Simulation summary

r2SCAN meta-GGA run on Ba2Cu2HfSe5 in C2/m finished: density = 6.450 g/cm³, mean distance to the nearest neighbour = 2.597 Å, lattice constant a = 14.13 Å, lattice constant b = 4.115 Å, lattice constant c = 9.590 Å, β of the conventional cell = 115.7 °
r2SCAN meta-GGA run on InCa2KCl6 in R3, #146 finished: density = 2.493 g/cm³, mean distance to the nearest neighbour = 2.806 Å, lattice constant a = 7.487 Å, lattice constant c = 18.39 Å, mean distance from the Cl site to its first shell of neighbours = 2.884 Å
HSE06 hybrid DFT run on ordered AlP0.8Sb0.2 in I-4, #82 finished: density = 2.872 g/cm³, mean distance to the nearest neighbour = 2.400 Å, lattice constant a = 8.857 Å, lattice constant c = 5.610 Å, mean distance from Al to its 4 nearest neighbours = 2.431 Å
r2SCAN meta-GGA run on Ga4AlN3As2 in Imm2 finished: density = 5.558 g/cm³, mean distance to the nearest neighbour = 2.035 Å, lattice constant a = 3.467 Å, lattice constant b = 17.98 Å, lattice constant c = 4.770 Å, mean distance from the N site to its 4 nearest neighbours = 1.998 Å
DFT (PBEsol) run on AuCaGe in P-6m2, #187 finished: density = 8.232 g/cm³, mean distance to the nearest neighbour = 2.772 Å, lattice constant a = 4.473 Å, lattice constant c = 3.604 Å, mean distance from the Ca site to its 12 nearest neighbours = 3.149 Å
r2SCAN meta-GGA run on VScB4 in Immm, #71 finished: density = 4.393 g/cm³, mean distance to the nearest neighbour = 1.957 Å, lattice constant a = 3.045 Å, lattice constant b = 5.267 Å, lattice constant c = 6.559 Å, mean distance from the V site to its 12 nearest neighbours = 2.401 Å
r2SCAN meta-GGA run on MoB3 in R-3m, #166 finished: density = 5.814 g/cm³, mean distance to the nearest neighbour = 1.872 Å, lattice constant a = 5.208 Å, lattice constant c = 9.365 Å, mean distance from the Mo site to its 12 nearest neighbours = 2.336 Å
r2SCAN meta-GGA run on Cd2ZnMgS3Se in Cm, #8 finished: density = 4.239 g/cm³, mean distance to the nearest neighbour = 2.432 Å, lattice constant a = 13.50 Å, lattice constant b = 4.077 Å, lattice constant c = 7.069 Å, β of the conventional cell = 99.62 °
r2SCAN meta-GGA run on HgNi in Pm-3m, -0.75% biaxial strain in the (001) plane finished: density = 14.32 g/cm³, mean distance to the nearest neighbour = 2.693 Å, shortest distance from Hg to its first shell of neighbours = 2.693 Å, longest distance from Hg to its first shell of neighbours = 2.693 Å, strain normal to the (001) plane = 1.413 % [lab value: unstrained HgNi (AuCu (L1_0) type, P4/mmm): density 15.4 g/cm³ (X-ray density, X-ray diffraction)]
r2SCAN meta-GGA run on Bi2KRbF8 in C2/m, #12 finished: density = 5.431 g/cm³, mean distance to the nearest neighbour = 2.380 Å, lattice constant a = 14.43 Å, lattice constant b = 4.148 Å, lattice constant c = 7.195 Å, β of the conventional cell = 99.52 °
DFT (PBEsol) run on CTiV in P-3m1, #164, 4 + 4 superlattice finished: density = 5.260 g/cm³, mean distance to the nearest neighbour = 2.044 Å, lattice constant a = 2.936 Å, lattice constant c = 18.75 Å, mean distance from V to its 3 nearest neighbours = 2.019 Å, mean distance from Ti to its 3 nearest neighbours = 2.083 Å
DFT (PBEsol) run on Y3Si in Pm-3m, #221 finished: density = 5.082 g/cm³, mean distance to the nearest neighbour = 3.241 Å, lattice constant a = 4.584 Å, mean distance from the Si site to its 12 nearest neighbours = 3.241 Å
r2SCAN meta-GGA run on Au4Rb2K4BrCl in I-4m2, #119 finished: density = 5.430 g/cm³, mean distance to the nearest neighbour = 3.397 Å, lattice constant a = 5.608 Å, lattice constant c = 23.93 Å, mean distance from Rb to its 8 nearest neighbours = 3.474 Å, mean distance from K to its 8 nearest neighbours = 3.426 Å
r2SCAN meta-GGA run on Cu2BaO2 in I4_1/amd, #141 finished: density = 5.978 g/cm³, mean distance to the nearest neighbour = 1.987 Å, lattice constant a = 5.729 Å, lattice constant c = 10.03 Å, mean distance from the Cu site to its 2 nearest neighbours = 1.825 Å [lab value: a = 5.722, c = 10.064 Å (diffraction)]
r2SCAN meta-GGA run on CaLi2InS4 in I-42m finished: density = 2.919 g/cm³, mean distance to the nearest neighbour = 2.497 Å, lattice constant a = 6.611 Å, lattice constant c = 7.731 Å, mean distance from the Li site to its 4 nearest neighbours = 2.443 Å
r2SCAN meta-GGA run on Cd2SeO in Cm, #8 finished: density = 6.340 g/cm³, mean distance to the nearest neighbour = 2.330 Å, lattice constant a = 13.41 Å, lattice constant b = 4.106 Å, lattice constant c = 6.772 Å, β of the conventional cell = 116.0 °